Simulation summary

Compound	Symmetry	Case	experiment	Method	Atomic volume [Å³ per atom]
Li7Si2O10As	#5	-	-	r2SCAN meta-GGA	9.9
K3TaS4	I-43m	-	K3TaS4 (Pnma): volume 29.71 Å³/atom (293 K, diffraction)	r2SCAN+rVV10	28.2
PdSn intermetallic	#225	-	PdSn (Pnma): volume 18.74 Å³/atom (diffraction)	r2SCAN meta-GGA	20.7
rubidium magnesium oxide Rb2MgO2	#72	-	-	r2SCAN+rVV10	18.6
cubic SiP2	-	spin-paired calculation	SiP2 (Pa-3): volume 15.36 Å³/atom (diffraction)	DFT (PBE)	15.8
Sr2Bi intermetallic	#139	-	volume 36.98 Å³/atom (diffraction)	r2SCAN meta-GGA	39.5
MnCO3·2H2O	#15	-	-	r2SCAN+U+rVV10	8.4
lithium strontium zinc phosphide Li2Sr3Zn2P4	#164	-	-	r2SCANh	21.4
IrTeBr	Pmn21	-	-	r2SCAN+rVV10	24.9
Li5Mg2Bi3 intermetallic	#44	-	-	HSE06 hybrid DFT	22.9
lutetium cadmium niobium oxide LuCd2NbO6	#14	-	-	HSE06 hybrid DFT	12.5
nickel manganese oxide Ni2Mn5O12	#12	-	-	DFT (PBE)	10.7
barium nickel arsenide BaNi3As3	#200	-	-	r2SCAN meta-GGA	19.3
CoAsO4	#152	-	-	r2SCAN+U	14.4
vanadium oxide V2O5	#199	-	V2O5 (Pmmn): volume 12.65 Å³/atom (diffraction)	r2SCAN meta-GGA	29.0
manganese iron selenide MnFe4Se4	#215	-	-	r2SCAN meta-GGA	20.6
SrCu2Sn2 intermetallic	#139	-	-	r2SCAN meta-GGA	22.2
Be2HCl3	#162	-	-	r2SCAN+rVV10	18.4
NaBS2O8	#13	-	-	r2SCAN+rVV10	12.4
strontium magnesium iridium oxide Sr2MgIrO6	#225	-	-	r2SCAN meta-GGA	12.3
stibioclaudetite (SbAsO3)	P21/c	-	volume 16.33 Å³/atom (diffraction)	r2SCAN+D4	16.1
potassium nickel sulfide KNi2S3	#166	-	-	r2SCAN+rVV10	19.7
strontium lutetium telluride SrLu2Te4	#12	-	-	r2SCAN+rVV10	35.0
radium barium cobalt oxide Ra3BaCo4O12	#25	-	-	r2SCAN meta-GGA	13.6
barium iron silicide BaFeSi	#11	-	-	r2SCAN meta-GGA	27.7
calcium zirconium nitride Ca2ZrN2	#164	-	-	r2SCAN+rVV10	17.2
Cs2AgF6	Cmcm	-	-	DFT (PBEsol)	19.0
molybdenum nitride MoN	#62	-	MoN (P63mc): volume 10.01 Å³/atom (diffraction)	r2SCAN meta-GGA	10.1
hafnium zirconium cobalt arsenide HfZrCoAs	#11	-	-	r2SCAN meta-GGA	17.3
francium manganese fluoride FrMnF3	#194	-	-	r2SCAN+U	20.0
KMn2O4H	#11	-	-	r2SCAN+U+rVV10	11.0
NbRe intermetallic	#227	-	-	r2SCAN meta-GGA	16.1